Computed values

compound, space group, case, functional, remark, maximum spin magnetic moment on a single atom [μ_B], measured
Ba₃UFeSe₆, R-3c, -, HSE, not the ground state, 3.506, -
RbC2N2I3, Pmmn, "neutral N vacancy, 32-atom cell", HSE, "doubtful: differences from other cells or methods may come from unequal k-meshes, smearings or other settings", 0.463, -
WVS₃Te, P3m1, -, HSE06+D3(BJ), -, 1.274, -
β-trilithium tantalate, -, "Re atom occupying a Ta lattice site (Re_Ta), sublattice concentration 1/4", r2SCAN+D3(BJ)-ATM, "doubtful: differences from other cells or methods may come from unequal k-meshes, smearings or other settings", 1.000, -
MgVO₃(110), Cmcm, slab thickness = 14.0 Å, r²SCAN, -, 0.790, -
orthorhombic CuGeO3, Pmma, "Pb substituting for Ge, 1 in 8", r2SCAN+D3(BJ), not the ground state, 0.712, -
Fe₇Pt, Im-3m, -, HSE, -, 3.182, -
θ-Al2O3, C2/m, "W substituting for Al (4-fold site), 1 in 12", HSE, doubtful: two programs disagree under PBEsol, 1.525, -
Ba2LaRuO6, P-1, -, LDA, "not the ground state; doubtful: the moment doesn't fit the electron count, so bands are partly filled on this k-mesh", 1.855, "ordered moment = 1.96 μB (powder, for Ru, neutron diffraction)"
Ca₂MgNi₂O₆, Amm2, -, HSE, -, 0.849, -
Cu2Te2O5Cl2, P-4, -, WC, not the ground state, 0.559, "ordered moment = 0.67 μB (single crystal, for Cu, 1.5 K, single-crystal neutron diffraction)"
BaLa₂RuO₆, R-3, -, r²SCAN, -, 1.559, -
Fe4Cu3CdO12, Im-3, -, HSE, doubtful, 3.677, -
BaCaRu₂O₈, P-1, -, r2SCAN+D3(BJ), -, 0.913, -
CaMnF6, C2/m, "(010) surface, 14.3 Å film", r²SCAN, -, 2.564, -
SrCuCo₂F₈(010), Cmmm, slab thickness = 10.8 Å, GGA-PBEsol, doubtful: the cell isn't fully relaxed, 2.763, -